First-principles data

When Ti2Hf3N5 [R-3m] (under biaxial strain of -1.5% in the (0001) plane) is calculated with PBEsol, the unit-cell parameter a is 3.061 Å, the c lattice constant is 38.32 Å, the theoretical density is 11.23 g/cm^3, the mean distance to the closest neighbouring atom is 2.171 Å, the shortest N nearest-neighbour distance is 2.121 Å and the maximum first-shell N–neighbour separation r_max is 2.222 Å.
We ran PBEsol+D3(BJ) on Al4PAs3 [Pmm2] (-2.4% biaxial strain in the (001) plane) (remark: doubtful) and found that its m_h* (harmonic average over directions) is 0.400 mₑ.
We ran PBE on Ca2In2O5 [Ima2] (+1% biaxial strain in the (001) plane, other dimensions held) (remark: doubtful) and found that its m_h* (harmonic average over directions) is 0.916 mₑ.
When PtZrS4 [C2/m] (under biaxial strain of -1.5% in the (100) plane) is calculated with PET-OMat-S+D3(BJ) (machine-learned potential), the strain energy is 4.226 meV per atom and the half-trace of the in-plane stress tensor (compression negative) is -2.275 GPa.
When MnNi [P4/mmm] (with the lattice vectors of PtMn) is calculated with LAK, the spin polarization P close to the Fermi level is -13.91 %.
We ran PBEsol on a nanosheet of ReWSSe3 and found that its electronic density of states near the Fermi level (within about 0.2 eV) is 0.402 states/eV per atom.
We ran PBE+U on MnLiRbO2 [C2/m] and found that its net magnetization is 0.00 Bohr magnetons per atom.
We ran PET-MAD-S 1.6+D3(BJ) (machine-learned potential) on wurtzite ZnO [P63mc] and found that its Debye temperature (elastic) is 389.2 K. Experimentally, ZnO (P63mc) has a Debye temperature of 414 K (calorimetric, T→0 limit from published cryogenic heat capacities).
We ran PET-MAD-S 1.6+D3(BJ) (machine-learned potential) on Hf3S4Se2 [P3m1] and found that its volume is 23.2 Å3/atom.
When TaSi2CGe2 [Cm] is calculated with r2SCAN, the volume is 17.1 Å3/atom.
When Nb2TaK3O9 [Cm] is calculated with HSE06@PBE, the calculated E_g is 3.87 eV.
When Li2NaF3 [I4/mmm] (uniaxial strain ε = +1% along [001]) is calculated with SevenNet-l3i5 (machine-learned potential), the volume is 10.3 Å3/atom.
We ran SevenNet-l3i5 (machine-learned potential) on Ni2Pt2GeSi [Cm] (remark: doubtful: it relaxed to a cell whose proportions differ from the given one's by over 8%) and found that its lowest optical-branch frequency at the BZ center (negative for an imaginary mode) is 34.90 cm-1.
We ran rev-vdW-DF2 on GeSb2SeTe3 [R3m] and found that its calculated E_g is 0.00 eV.
We ran r2SCAN on Zn2SrGe2 [I4/mmm] (under 1.5 GPa pressure) and found that its relative volume variation is -2.176 %.
We ran PET-MAD-S 1.6 (machine-learned potential) on In2PSb [R3m] and found that its Hill shear modulus is 23.09 GPa, its VRH-averaged elastic modulus E is 60.26 GPa, its single-crystal elastic constant C11 is 84.60 GPa, its single-crystal elastic constant C12 is 34.69 GPa, its single-crystal elastic constant C13 is 31.78 GPa and its single-crystal elastic constant C33 is 97.81 GPa.